{"formula": "CoNiPt4", "sg": "P4/mmm", "case": "uniaxial strain ε = +1.5% along [100]", "xc": "DFT-HSE06", "density of states within about 0.2 eV of the Fermi level [states/eV per atom]": 0.349, "spin polarisation near the Fermi level [%]": -14.90, "largest spin moment on one atom [μB]": 2.452, "energy relative to the unstrained cell [meV/atom]": 3.126, "uniaxial stress, positive in tension [GPa]": 4.418}
{"formula": "O2Ta", "sg": "P42/mnm", "case": "using the VO2 cell parameters", "xc": "DFT-r2SCAN", "remark": "without LO-TO splitting", "top optical phonon [cm⁻¹]": 964}
{"formula": "MgCd2HgSe4", "sg": "I-42m", "case": "-1.2% biaxial strain in the (001) plane", "xc": "DFT-r2SCAN", "energy relative to the unstrained cell [meV/atom]": 1.099, "mean in-plane stress, positive in tension [GPa]": -0.525}
{"formula": "Mn2FeZn", "sg": "F-43m", "xc": "DFT-r2SCAN", "net moment [μB per atom]": 2.51}
{"formula": "Al4CdSSb4", "sg": "R3m", "xc": "WC", "hole mass (harmonic mean over directions) [m_e]": 0.200}
{"formula": "Cl5F3Pt2", "sg": "Cm", "xc": "DFT-HSE06", "energy of formation [eV per atom]": -0.74}
{"formula": "Au5V", "sg": "P2/m", "case": "+1.5% biaxial strain parallel to (001)", "xc": "DFT-PBEsol", "volume [Å³ per atom]": 16.7}
{"formula": "wurtzite BeO", "sg": "P63mc", "case": "+1% biaxial strain parallel to (10-10)", "xc": "DFT-r2SCAN", "lowest optical phonon at the zone centre (negative if imaginary) [cm⁻¹]": 333.8, "mean lattice thermal conductivity at 300 K [W/(m K)]": 306.5, "lattice thermal conductivity across the c axis at 300 K [W/(m K)]": 311.7, "lattice thermal conductivity along the c axis at 300 K [W/(m K)]": 296.2, "mean lattice thermal conductivity at 300 K with a single isotope of each element [W/(m K)]": 313.3, "measured": "unstrained BeO (P63mc): thermal conductivity 370 W/(m K) (300 K), thermal conductivity 209 W/(m K) (311 K); unstrained BeO (bromellite, P63mc): thermal conductivity 370 W/(m K) (in the basal plane)"}
{"formula": "Ca2HgF6", "sg": "Immm", "case": "+2.4% biaxial strain in the (001) plane", "xc": "DFT-HSE06", "computed smallest direct gap [eV]": 5.165}
{"formula": "Pt3SSe4Te", "sg": "Cm", "xc": "r²SCAN+rVV10", "computed band gap [eV]": 0.00}
{"formula": "GaInTe", "sg": "P3m1", "case": "uniaxially strained by +2% along [0001], zero transverse strain", "xc": "DFT (LDA)", "density of states within about 0.2 eV of the Fermi level [states/eV per atom]": 0.323, "mean Fermi velocity [10⁵ m/s]": 8.058, "energy relative to the unstrained cell [meV/atom]": 2.045, "uniaxial stress, positive in tension [GPa]": 1.223}
{"formula": "AsGa2Sb", "sg": "Pmn21", "xc": "WC", "remark": "doubtful: it includes the strain energy of another functional's geometry", "energy of formation [eV per atom]": -0.20}
{"formula": "BiF6K2", "sg": "P-3m1", "xc": "DFT-HSE06", "elastic constant C44 [GPa]": 7.38, "highest zone-centre vibration of the computed cell [cm⁻¹]": 488.2, "Poisson's ratio (Hill average)": 0.321, "longitudinal speed of sound in a polycrystal [km/s]": 2.856, "transverse speed of sound in a polycrystal [km/s]": 1.467, "elastic Debye temperature [K]": 189.4}
{"formula": "AuNi5Sn6", "sg": "R-3", "case": "-0.75% biaxial strain parallel to (0001)", "xc": "DFT-PBEsol", "lowest optical phonon at the zone centre (negative if imaginary) [cm⁻¹]": 68.47}
{"formula": "NiSiGe", "sg": "F-43m", "xc": "PET-OMat-S (machine-learned potential)", "energy of formation [eV per atom]": -0.23}
{"formula": "Li2Na2O4Sn", "sg": "C2/m", "xc": "DFT-r2SCAN", "energy of formation [eV per atom]": -1.92}
{"formula": "MgPd2Zn3", "sg": "P6/mmm", "xc": "OFR2", "volume [Å³ per atom]": 15.7}
{"formula": "Al6P2As3Sb", "sg": "P-4m2", "xc": "DFT (LDA)", "volume [Å³ per atom]": 22.4}
{"formula": "Nb3W2Mo", "sg": "Amm2", "xc": "SCAN+rVV10", "computed band gap [eV]": 0.00}
{"formula": "Na2AlI3", "sg": "Immm", "xc": "PET-MAD-S 1.6 (machine-learned potential)", "energy of formation [eV per atom]": -1.06}
{"formula": "KTlAgTaSe4", "sg": "I222", "xc": "r²SCAN+D3(BJ)-ATM", "mean electron mass [electron masses]": 0.82}
{"formula": "IrP2Y", "sg": "I-4m2", "xc": "DFT-HSE06", "energy of formation [eV per atom]": -1.13}
{"formula": "Ag3Au2", "sg": "R-3m", "xc": "DFT-r2SCAN", "lattice constant a [Å]": 2.890, "lattice constant c [Å]": 35.96, "density [g/cm³]": 13.75, "mean distance to the nearest neighbour [Å]": 2.890}
{"formula": "LaO3Y", "sg": "P3m1", "case": "(1,1) superlattice", "xc": "PET-OMat-S (machine-learned potential)", "volume [Å³ per atom]": 15.2}
{"formula": "LaNiSr2", "sg": "P4mm", "xc": "DFT-PBEsol", "lowest optical phonon at the zone centre (negative if imaginary) [cm⁻¹]": 39.91, "resistivity from phonons at 300 K (in the basal plane) [μΩ cm]": 89.71, "resistivity from phonons at 300 K (along c) [μΩ cm]": 97.46, "electron-phonon coupling constant λ": 0.502, "electrons' mean free path at 300 K [nm]": 2.707}
{"formula": "LaPt", "sg": "Cmcm", "xc": "DFT-PBEsol", "resistivity at 300 K [μΩ cm]": 15.8}
{"formula": "VPd3", "sg": "Pm-3m", "xc": "SevenNet-0 (machine-learned potential)", "remark": "not the ground state", "energy of formation [eV per atom]": -0.24}
{"formula": "BaYSe2F", "sg": "P4/mmm", "xc": "DFT-PBEsol", "remark": "without LO-TO splitting", "top optical phonon [cm⁻¹]": 431}
{"formula": "AlGePt", "sg": "F-43m", "case": "using the PtAlSn cell parameters", "xc": "DFT-r2SCAN", "remark": "without LO-TO splitting", "top optical phonon [cm⁻¹]": 191}
{"formula": "GePdTi", "sg": "P-62m", "xc": "DFT-HSE06", "remark": "without LO-TO splitting", "top optical phonon [cm⁻¹]": 265}
{"formula": "Al2AsBi3GaIn", "sg": "Pm", "case": "using the InAl2GaAsSb3 cell parameters", "xc": "MVS", "computed band gap [eV]": 0.51}
{"formula": "Al3Bi2InP2", "sg": "Amm2", "xc": "DFT-PBEsol", "elastic Debye temperature [K]": 251.1}